Simulation summary

Formula; Space group; Case; expt.; Theory; Remark; Result
Ti-Mn-Rh-Sn compound TiMnRhSn; F-43m; -; -; DFT (LDA); -; cell volume per atom 14 Å^3/atom
4H-zinc sulfide; P6₃mc; -; "ZnS (phase not stated): refractive index = 2.356 (298 K); ZnS (wurtzite, P63mc): size of the birefringence = 0.004 (single crystal, at 1400 nm); ZnS (zincblende, F-43m): electronic permittivity = 5"; DFT (PBEsol); -; "lowest zone-centre optic mode frequency (negative when imaginary) 55.41 cm^-1; average high-frequency dielectric constant 6.062; n_∞ (orientational average) 2.462; n_e − n_o 0.013"
potassium yttrium bismuth sulfide K₂YBiS₄; P2/m; [100] axis strained uniaxially by +1.5%; -; hybrid DFT (HSE06); -; "unit-cell parameter a 7.204 Å; b-axis lattice constant 4.062 Å; c 7.682 Å; ρ_calc 3.910 g/cm³; mean NN distance 2.891 Å; shortest bond length from Y to its first coordination sphere 2.773 Å"
tungsten titanium zirconium carbide WTi₂ZrC₄; R3m; -; -; hybrid DFT (HSE06); -; calculated band gap E_g 0.0 eV
ZnMgK₂STe₂; Cm; -; -; DFT (PBEsol); without LO-TO splitting; top zone-centre optical mode 387 cm^-1
cadmium beryllium zinc sulfide CdBeZn₂S₄; R3m; -; -; DFT (r2SCAN); -; calculated band gap E_g 2.3 eV
Si₅C; P3m1; -; -; hybrid DFT (HSE06); -; electronic density of states near the Fermi level (within about 0.2 eV) 0.015 states/eV per atom
C; R-3m; +2.4% uniaxial strain along [0001]; unstrained C (diamond, Fd-3m): band gap = 5.5 eV; hybrid DFT (HSE06); -; calculated band gap E_g 0.0 eV
V-Pt-Al compound VPtAl₂; P4/mmm; -; -; RPA@r2SCAN; -; ΔE_f -0.7 eV atom⁻¹
TlYGeCl₆; P312; -; -; r2SCAN+SOC; -; cell volume per atom 32 Å^3/atom
SnGe₃S₈; P-4; -; -; DFT (PBEsol); -; "lowest zone-centre optic mode frequency (negative when imaginary) 55.89 cm^-1; average high-frequency dielectric constant 6.096; direction-averaged lattice contribution to the thermal conductivity at 300 K 2.342 W/(m·K); in-plane (⊥ c) lattice thermal conductivity at 300 K 2.183 W/(m·K); c-axis component of the lattice thermal conductivity tensor at 300 K 2.659 W/(m·K); directionally averaged lattice thermal conductivity at 300 K without isotope scattering 2.370 W/(m·K)"
BaCo2Sb2; I4/mmm; -; -; PBEsol+DMFT; -; "maximum dynamically screened moment of a d shell in the paramagnetic state 0.528 μB; highest instantaneous on-site magnetic moment of the d electrons 1.449 μB; quasiparticle mass enhancement 1.833"